First-principles data

## Ca3Cr2Ti3O12 in Ia-3d, #230
r2SCAN+U results
K_0: 132 GPa

## Sr5Si3 in I4/mcm, #140
r²SCAN results
K_0: 34 GPa

## Sr4MgFe3O12 in Im-3m, #229
r²SCAN results
K_0: 151 GPa

## Zn2SnO4 in R-3, #148
r2SCAN+rVV10 results
K_0: 108 GPa
experimental value: Zn2SnO4 (inverse cubic spinel, Fd-3m): bulk modulus = 150 GPa (300 K, high-pressure synchrotron powder XRD)

## Sn7TeI12 in R-3, #148
r2SCAN+rVV10 results
K_0: 16 GPa

## NaMgAs in P4/nmm, #129
r²SCAN results
K_0: 37 GPa

## Ca2PdZn in R3m
r2SCAN+rVV10 results
K_0: 32 GPa

## MnPd4 in I4/m
r²SCAN results
K_0: 166 GPa

## TaRhSn in F-43m, #216
r²SCAN results
K_0: 181 GPa

## Zr4C3 in C2/m
PBEsol results
K_0: 185 GPa

## Sn7Ge16RuO48 in P1, #1
r²SCAN results
K_0: 75 GPa

## Zr3TaC2N2 in R-3m
r²SCAN results
K_0: 271 GPa

## Al2IrO6 in P321, #150
r²SCAN results
K_0: 221 GPa

## Y2O2(TeO3) in P21/c
r²SCAN results
K_0: 62 GPa

## PuPd8 in I4/mmm, #139
r²SCAN results
K_0: 165 GPa

## Mg5HfPt6 in Cmmm
r²SCAN results
K_0: 143 GPa

## Mn2CrSbO6 in R3, #146
r2SCAN+U results
K_0: 165 GPa

## La2PdGa7 in P4mm, #99
r²SCAN results
K_0: 82 GPa

## cubic SrTiO3 in Pm-3m, #221
r²SCAN results
K_0: 190 GPa
experimental value: bulk modulus = 173.3 GPa (cubic perovskite)

## Sc3Mg4Al in P4mm, #99
PBEsol results
K_0: 51 GPa

## In2AsTe in P4/mmm, #123
r2SCAN+rVV10 results
K_0: 62 GPa

## L21 ScAg2In
r2SCAN+rVV10 results
K_0: 101 GPa

## V4CrRu in P3m1
r²SCAN results
K_0: 238 GPa

## LiRh2Sb in Fm-3m, #225
r²SCAN results
K_0: 166 GPa

## CrB-type NbB in Cmcm, #63
r²SCAN results
K_0: 273 GPa

## CeNiRh2B in P4mm, #99
r²SCAN results
K_0: 189 GPa

## Sc4GaTe3 in P2/c, #13
r²SCAN results
K_0: 64 GPa

## Nd3Se2I5 in Pnma, #62
r2SCAN+rVV10 results
K_0: 39 GPa

## CaMn2F6 in P-31m, #162
r2SCAN+rVV10 results
K_0: 78 GPa

## Lu8MnGe3O20 in P1, #1
r²SCAN results
K_0: 97 GPa

## Pu2Ga in P6_3/mmc, #194
r²SCAN results
K_0: 57 GPa

## AlSiS in R-3m, #166
r2SCAN+rVV10 results
K_0: 43 GPa